Q: What does r²SCAN0 give for cubic perovskite strontium titanate ([001] axis strained by +1.5%, remaining dimensions unchanged)?
A: The calculated smallest valence-to-conduction band gap at the same k-point is 4.575 eV.
Measurements on unstrained SrTiO3 (cubic perovskite, Pm-3m) find a smallest direct gap of 3.75 eV.

Q: What does B3PW91 give for GeSi$_3$ (R3m, No. 160) (pressure: 4 GPa)?
A: The calculated smallest valence-to-conduction band gap at the same k-point is 2.415 eV.

Q: What does GLLB-SC give for 3C-SiC (F-43m) (+1% biaxial strain in the (001) plane)?
A: The calculated smallest valence-to-conduction band gap at the same k-point is 5.511 eV.
In the lab, unstrained SiC (3C, F-43m) shows a smallest direct gap of 6.0 eV (298 K).

Q: What does PBEsol0 give for HfSnS$_2$Se$_2$ (P3m1, No. 156) (ε$_{biax}$ = -4.5% in the (0001) plane)?
A: The calculated smallest valence-to-conduction band gap at the same k-point is 2.436 eV.

Q: What does LDA (VWN) give for MgCdSe$_2$ (R3m, No. 160)?
A: The calculated smallest valence-to-conduction band gap at the same k-point is 1.006 eV.

Task: estimate the DFT (PBE) result for antifluorite magnesium germanide (Fm$\bar{3}$m, No. 225).
Answer: calculated smallest valence-to-conduction band gap at the same k-point 0.946 eV
In experiments on Mg2Ge (Fm-3m), the smallest direct gap is 1.64 eV.

Q: What does DFT (r2SCAN) give for CsAsF$_6$ (cesium hexafluoroarsenate) (R$\bar{3}$, No. 148) (keeping the CsSbF$_6$ lattice)?
A: The calculated smallest valence-to-conduction band gap at the same k-point is 6.434 eV.

Task: estimate the hybrid DFT (HSE06) result for TaVMoO$_8$ (Cm, No. 8) ([001] axis strained by +2%, remaining dimensions unchanged).
Answer: calculated smallest valence-to-conduction band gap at the same k-point 2.786 eV

Task: estimate the DFT-LDA result for Hf$_3$TiO$_8$ (P$\bar{4}$3m, No. 215).
Answer: calculated smallest valence-to-conduction band gap at the same k-point 3.418 eV

Q: What does DFT (PBE) give for ZrWO$_5$ (I4mm, No. 107) (pressure: 7.5 GPa)?
A: The calculated smallest valence-to-conduction band gap at the same k-point is 1.490 eV.

Task: estimate the hybrid DFT (HSE06) result for Ba$_3$PbTi$_2$O$_9$ (P4mm, No. 99) (pressure: 15 GPa).
Answer: calculated smallest valence-to-conduction band gap at the same k-point 2.785 eV

Q: What does HSE06@PBE give for Li2TaSbO6 (R3)?
A: The calculated smallest valence-to-conduction band gap at the same k-point is 5.369 eV.

Q: What does DFT-LDA give for HfZrTi2O8 (I-4m2)?
A: The calculated smallest valence-to-conduction band gap at the same k-point is 3.354 eV.

Q: What does DFT-LDA give for defect chalcopyrite zinc gallium selenide?
A: The calculated smallest valence-to-conduction band gap at the same k-point is 1.422 eV.
In the lab, ZnGa2Se4 (I-4) shows a band gap of 2.2 eV (defect chalcopyrite, 298 K, approximate).

Q: What does SCAN give for HfO$_2$ (hafnium oxide) (C2/m, No. 12)?
A: The calculated smallest valence-to-conduction band gap at the same k-point is 5.718 eV.
Measurements on HfO2 (phase not stated) find a smallest direct gap of 5.9 eV.

Task: estimate the hybrid DFT (HSE06) result for Ti$_2$SnGeO$_8$ (Cmm2, No. 35) (keeping the Hf$_2$SnGeO$_8$ lattice).
Answer: calculated smallest valence-to-conduction band gap at the same k-point 3.070 eV

Task: estimate the GFN1-xTB (tight binding) result for a 2D form of WMoS$_4$ (uniaxial strain ε$_{xx}$ = +0.75%, x ∥ shortest lattice vector).
Answer: calculated smallest valence-to-conduction band gap at the same k-point 1.714 eV

Task: estimate the PBE+D3(BJ) result for GeSiC$_2$ (R3m, No. 160) (remark: doubtful).
Answer: calculated smallest valence-to-conduction band gap at the same k-point 1.303 eV

Q: What does DFT (PBEsol) give for SrZrO3 (P4mm)?
A: The calculated smallest valence-to-conduction band gap at the same k-point is 3.619 eV.

Q: What does HSE06@PBE give for Cs2SiF6 (Fm-3m)?
A: The calculated smallest valence-to-conduction band gap at the same k-point is 9.077 eV.

Task: estimate the DFT (PBE) result for Y$_3$AlO$_6$ (Cm, No. 8).
Answer: calculated smallest valence-to-conduction band gap at the same k-point 3.353 eV

Task: estimate the DFT (PBE) result for LaLuO2S (P3m1) (-1.5% biaxial strain in the (0001) plane).
Answer: calculated smallest valence-to-conduction band gap at the same k-point 2.815 eV

Q: What does HSE06@PBE give for WMoSTe$_3$ (P3m1, No. 156) (uniaxial strain ∥ [1$\bar{1}$00]: +2%)?
A: The calculated smallest valence-to-conduction band gap at the same k-point is 1.046 eV.

Q: What does WC give for GaAs (gallium arsenide) (uniaxial strain ∥ [001]: -1%)?
A: The calculated smallest valence-to-conduction band gap at the same k-point is 0.338 eV.
In the lab, unstrained GaAs (cubic, F-43m) shows a band gap of 1.4 eV (298 K).

Task: estimate the PBE+D3(BJ) result for Ga2AlAsSb2 (P3m1).
Answer: calculated smallest valence-to-conduction band gap at the same k-point 0.230 eV

Task: estimate the HSE03 result for ScInAl$_2$N$_4$ (P3m1, No. 156) (pressure: 4.5 GPa).
Answer: calculated smallest valence-to-conduction band gap at the same k-point 2.577 eV

Task: estimate the DFT (PBE) result for Pb$_2$TiSnO$_6$ (Fm$\bar{3}$m, No. 225) ([110] axis strained by +2%, remaining dimensions unchanged).
Answer: calculated smallest valence-to-conduction band gap at the same k-point 2.498 eV

Task: estimate the hybrid DFT (HSE06) result for cubic perovskite lead metastannate (relaxed from Pm-3m).
Answer: calculated smallest valence-to-conduction band gap at the same k-point 3.235 eV
Experiment gives PbSnO3 (Fd-3m) a band gap of 2.8 eV (powder, UV-vis diffuse reflectance).

Q: What does RPBE give for Al4PSbAs2 (I-4) (+2.4% biaxial strain in the (110) plane)?
A: The calculated smallest valence-to-conduction band gap at the same k-point is 1.016 eV.

Task: estimate the HSEsol result for β-tungsten disilicide (ε$_{biax}$ = +1.6% in the (0001) plane).
Answer: calculated smallest valence-to-conduction band gap at the same k-point 0.992 eV

Task: estimate the GW (G0W0 from PBEsol) result for AlBN$_2$ (Pmm2, No. 25).
Answer: calculated smallest valence-to-conduction band gap at the same k-point 4.298 eV

Task: estimate the HSE03 result for rock-salt SrS (Fm-3m) (+3% uniaxial strain along [001], other dimensions held).
Answer: calculated smallest valence-to-conduction band gap at the same k-point 3.773 eV
When unstrained SrS (NaCl structure, Fm-3m) is measured, the smallest direct gap is 4.83 eV (2 K, at X).